Simulation summary

GFN1-xTB (tight binding) run on 3C-GaP, -2% uniaxial strain parallel to [110] (remark: without LO-TO splitting) finished: top zone-centre optical mode = 312 cm^-1 [lab value: unstrained GaP (F-43m): highest zone-centre phonon = 364.8 cm⁻¹ (far-infrared ellipsometry)]